## Cu2ZrCa (space group P4/mmm)
r²SCAN+rVV10 results
remark: doubtful
mean magnitude of the group velocity on the Fermi surface: 3.089 10⁵ m/s

## ZnCdMgSe3 (space group P1)
DFT (PBEsol) results
mean clamped-ion dielectric constant: 6.443
static refractive index n(0) averaged over directions: 2.538

## CsCl-type CoTi, +3% biaxial strain in the (110) plane
HSE06 hybrid DFT results
remark: doubtful
magnetization M: 0.5 μ_B/atom

## chalcopyrite SnCdAs2
r2SCAN meta-GGA results
enthalpy of formation: -0.2 eV per atom
expt.: formation enthalpy -60.7 kJ/mol, or -0.157 eV/atom

## Al2GaSb3 (space group Immm)
HSE06 hybrid DFT results
V/N: 23 Å3/atom

## Hg4ZnSSeTe3 (space group Cm)
r2SCAN meta-GGA results
lowest zone-center optical phonon frequency (negative if imaginary): 17.30 1/cm

## Al2InAsSb2 (space group P3m1)
HSE06 hybrid DFT results
calculated energy gap: 0.4 eV

## Ag4SrBa3Se6 (space group Cm), -0.5% biaxial strain in the (100) plane
r2SCAN meta-GGA results
V/N: 28 Å3/atom

## Y2IrNi3 (space group R-3m)
r2SCAN meta-GGA results
remark: doubtful
isotropically averaged Drude plasma energy: 3.646 eV
Drude plasma frequency for light polarized in the basal plane: 3.643 eV
ω_p ∥ c: 3.651 eV

## GaFe2B2 (space group Cmmm)
HSE06 hybrid DFT results
remark: without LO-TO splitting
top zone-centre optical mode: 904 1/cm

## SrGeSO6 (space group P312)
r2SCAN meta-GGA results
ε(0): 10

## Zn3Ag2Pt (space group P4/mmm)
DFT (PBEsol) results
remark: without LO-TO splitting
top zone-centre optical mode: 198 1/cm

## Cu2CdSiS2Se2 (space group Fmm2)
HSE06 hybrid DFT results
remark: without LO-TO splitting
top zone-centre optical mode: 480 1/cm

## VNb4Ge (space group Amm2)
DFT (PBEsol) results
enthalpy of formation: -0.2 eV per atom

## WSiGe (space group P3212)
DFT-LDA results
enthalpy of formation: -0.1 eV per atom

## CuLa5 (space group P4/mmm)
r²SCAN+rVV10+SOC results
electronic density of states near the Fermi level (within about 0.4 eV): 1.332 states/eV per atom

## Ti2TaLi (space group P4/mmm)
DFT (PBEsol) results
V/N: 18 Å3/atom

## AgTeF6 (space group Fm-3m), +2.4% biaxial strain in the (111) plane, other dimensions held
vdW-DF-cx results
calculated energy gap: 0.0 eV

## Lu4O (space group Pm-3m)
r2SCAN meta-GGA results
electronic density of states near the Fermi level (within about 0.2 eV): 1.266 states/eV per atom

## SrMgZnGa2 (space group I-4m2), +1.5% biaxial strain in the (110) plane, other dimensions held
r²SCAN+SOC results
calculated energy gap: 0.0 eV

## AgZnPd4Pt4 (space group C2/m)
DFT-LDA results
remark: doubtful: it includes the strain energy of another functional's geometry
Pt2Pd2Zn–Pt2Pd2Ag mixing energy (Immm endmembers as reference): -0.741 meV atom⁻¹

## Pt3TeSe5 (space group R3)
HSE06+D3(BJ) results
enthalpy of formation: -0.5 eV per atom

## RhSrGe3 (space group I4mm), at 2.5 GPa
HSE06 hybrid DFT results
calculated energy gap: 0.0 eV

## Mg2SiO4 (space group I-42d)
rigid-ion Morse (force field) results
V/N: 12 Å3/atom
expt.: Mg2SiO4 (Pnma): volume 10.37 Å³/atom (295 K, diffraction)